With DFT-r2SCAN, we obtain for Pb7 Sn3 in No. 12 a volume per atom of 30.1 Å^3/atom.

Calculations on Al1 C2 Nb1 Ti2 in No. 156 with MACE-MPA-0 (machine-learned potential) yield a volume per atom of 13.0 Å^3/atom.

Calculations on Ga2SeS2 in Imm2 with DFT-PBEsol yield a volume per atom of 22.2 Å^3/atom.

With DFT-HSE06, we obtain for Ni1 Pd3 Si2 in No. 115 a volume per atom of 14.5 Å^3/atom.

With WC, we obtain for Al1 As1 Ga2 P2 in No. 119 (3 GPa) a volume per atom of 20.7 Å^3/atom.

With DFT-HSE06, we obtain for Al2 Au2 Mg1 Sr1 in No. 164 a volume per atom of 21.8 Å^3/atom.

With PET-MAD-S 1.6+D3(BJ) (machine-learned potential), we obtain for Al1 K1 S4 Zn2 in No. 121 a volume per atom of 21.6 Å^3/atom.

Calculations on Al4 Ir6 Ta1 V1 in No. 139 with DFT-PBEsol yield a volume per atom of 13.8 Å^3/atom.

Calculations on Co3 Rh1 Ru2 Ta2 in No. 12 with r2SCAN+SOC yield a volume per atom of 13.2 Å^3/atom.

Calculations on NaCl-type hafnium carbide (under uniaxial strain of +0.5% in the [110] direction) with DFT-r2SCAN yield a volume per atom of 12.5 Å^3/atom.

Calculations on mercury telluride in No. 154 with DFT-r2SCAN yield a volume per atom of 32.8 Å^3/atom. As measured, HgTe (F-43m) has a volume of 33.50 Å³/atom (diffraction).

Calculations on indium nitride in No. 216 (7.5 GPa) with DFT-HSE06 yield a volume per atom of 14.8 Å^3/atom. As measured, InN (P63mc) at ambient pressure has a volume of 15.39 Å³/atom (diffraction).

Calculations on Co3Ni in P-6m2 with DFT-PBEsol yield a volume per atom of 10.4 Å^3/atom.

With MS1, we obtain for Cu3 V1 in No. 221 a volume per atom of 12.5 Å^3/atom.

Calculations on Cr1 V5 in No. 65 with DFT-PBEsol (remark: doubtful: it relaxed to a cell whose proportions differ from the given one's by over 8%) yield a volume per atom of 12.6 Å^3/atom.

Calculations on Ag4 Cs1 K1 Rb2 Te4 in No. 12 with PET-OMat-S (machine-learned potential) yield a volume per atom of 36.2 Å^3/atom.

With PET-OMAD-S (machine-learned potential), we obtain for ditungsten boride in No. 140 ((110) plane strained biaxially by -1.5%) a volume per atom of 11.9 Å^3/atom. In the lab, unstrained W2B (I4/mcm) shows a volume of 12.26 Å³/atom (diffraction).

With N12, we obtain for Al1 Ga2 N1 P2 in No. 44 ((001) plane strained biaxially by -2%) a volume per atom of 16.0 Å^3/atom.

Calculations on Ag3 Al2 Au3 in No. 189 with DFT-r2SCAN yield a volume per atom of 16.9 Å^3/atom.

Calculations on SrCaRh4Sn4 in Cmmm with PET-MAD-S 1.6 (machine-learned potential) yield a volume per atom of 22.3 Å^3/atom.

Calculations on Pt2CuAl in I4/mmm with DFT-r2SCAN yield a volume per atom of 13.8 Å^3/atom.

With MEAM (force field), we obtain for hcp titanium (under uniaxial strain of +0.5% in the [11-20] direction) a volume per atom of 17.6 Å^3/atom. As measured, unstrained Ti (P63/mmc) has a volume of 17.66 Å³/atom (diffraction).

Calculations on Nb1 S3 V2 in No. 155 with DFT-PBEsol yield a volume per atom of 13.7 Å^3/atom.

With DFT-PBEsol, we obtain for Ga4SnSb2Te in I-42m (at 8 GPa) a volume per atom of 25.6 Å^3/atom.